{"compound": "BaAg2Ge3", "space_group": "P6/mmm", "method": "r2SCAN", "theoretical band-gap energy [eV]": 0.00}
{"compound": "MnP-type NiSi", "space_group": "Pnma", "system": "+2.25% uniaxial strain along [010]", "method": "HISS", "theoretical band-gap energy [eV]": 0.00, "measured": "unstrained NiSi (Pnma): band gap 0 eV (a metal, no gap)"}
{"compound": "Ba3Ca", "space_group": "P-6m2", "method": "HSE06", "theoretical band-gap energy [eV]": 0.00}
{"compound": "La4CuIn", "space_group": "P4/mmm", "method": "HSE03", "remark": "doubtful: it relaxed to a cell whose proportions differ from the given one's by over 8%", "theoretical band-gap energy [eV]": 0.00}
{"compound": "PbSnSSe", "space_group": "R3m", "system": "+2.4% biaxial strain in the (0001) plane", "method": "LDA (VWN)", "theoretical band-gap energy [eV]": 0.00}
{"compound": "AuLiF6", "space_group": "R-3", "method": "PBEsol", "remark": "doubtful: two programs disagree under PBEsol", "theoretical band-gap energy [eV]": 2.15}
{"compound": "GaAl2P2Sb", "space_group": "Imm2", "method": "PBEsol", "theoretical band-gap energy [eV]": 0.67}
{"compound": "GeSi2", "space_group": "P-3m1", "system": "at 1.5 gigapascals", "method": "HSE06", "theoretical band-gap energy [eV]": 1.08}
{"compound": "1T-TiTe2", "space_group": "P-3m1", "method": "vdW-DF2", "theoretical band-gap energy [eV]": 0.00, "measured": "band gap 0 eV (metallic, no gap)"}
{"compound": "LuPtP", "space_group": "Amm2", "method": "PBEsol", "theoretical band-gap energy [eV]": 0.00}
{"compound": "YTiHfIr2", "space_group": "I-4m2", "method": "r2SCAN", "theoretical band-gap energy [eV]": 0.00}
{"compound": "TiVTaC3", "space_group": "Imm2", "method": "HSEsol", "theoretical band-gap energy [eV]": 0.00}
{"compound": "YRhIn2", "space_group": "Cmcm", "system": "+1.6% biaxial strain in the (100) plane, other dimensions held", "method": "r2SCAN", "theoretical band-gap energy [eV]": 0.00}
{"compound": "RbK2TlBr4", "space_group": "P2/m", "system": "+2.4% (001) biaxial strain", "method": "GLLB-SC", "theoretical band-gap energy [eV]": 6.49}
{"compound": "In2Ga2P3Sb", "space_group": "Cmm2", "method": "r2SCAN+rVV10", "theoretical band-gap energy [eV]": 0.34}
{"compound": "CsAgSnCl6", "space_group": "P312", "system": "shear strain of +4.5% between the [11-20] and [1-100] directions", "method": "evGW0@r2SCAN", "theoretical band-gap energy [eV]": 4.98}
{"compound": "W5Ru3", "space_group": "Pm", "method": "TPSS", "theoretical band-gap energy [eV]": 0.00}
{"compound": "Ba2SrZnS4", "space_group": "Cmmm", "method": "LDA", "theoretical band-gap energy [eV]": 1.15}
{"compound": "NaLiAg2HfS4", "space_group": "P-42m", "system": "-2% (001) biaxial strain", "method": "HSE06", "theoretical band-gap energy [eV]": 2.77}
{"compound": "MoAu3", "space_group": "Pmmn", "method": "HSE06", "theoretical band-gap energy [eV]": 0.00}
{"compound": "CaHf2Ir2", "space_group": "Fmmm", "method": "HSE06", "theoretical band-gap energy [eV]": 0.00}
{"compound": "ZnTaN2", "space_group": "I41/amd", "system": "at the lattice parameters of MgTaN2", "method": "HSE06", "theoretical band-gap energy [eV]": 0.00}
{"compound": "BaAgI3", "space_group": "C2/m", "method": "HSE06", "theoretical band-gap energy [eV]": 3.75}
{"compound": "Ta4NbMoC3", "space_group": "P3m1", "method": "r2SCAN+SOC", "theoretical band-gap energy [eV]": 0.00}
{"compound": "PbMg3SeTe3", "space_group": "Pmm2", "method": "HISS", "theoretical band-gap energy [eV]": 1.97}
{"compound": "BiInSb2Se6", "space_group": "Cm", "method": "HSE06+D3(BJ)", "theoretical band-gap energy [eV]": 0.96}
{"compound": "Cs2Al2P2S", "space_group": "C2/m", "method": "HSE06", "theoretical band-gap energy [eV]": 2.60}
{"compound": "SnGe3SeTe3", "space_group": "Pm", "system": "-1.5% (001) biaxial strain", "method": "HSE06", "theoretical band-gap energy [eV]": 0.35}
{"compound": "BaSe2", "space_group": "I4/mcm", "system": "at the lattice parameters of CaSe2", "method": "r2SCAN", "remark": "doubtful: two programs disagree under PBEsol", "theoretical band-gap energy [eV]": 1.22}
{"compound": "CaMnAgGe2", "space_group": "F222", "method": "r2SCAN+rVV10", "theoretical band-gap energy [eV]": 0.00}
{"compound": "BaAgAl2", "space_group": "R-3m", "method": "HSE12s", "theoretical band-gap energy [eV]": 0.00}
{"compound": "Hg5S4Se", "space_group": "I4/mmm", "system": "on the lattice of Pb5S4Se", "method": "HSE06", "theoretical band-gap energy [eV]": 0.00}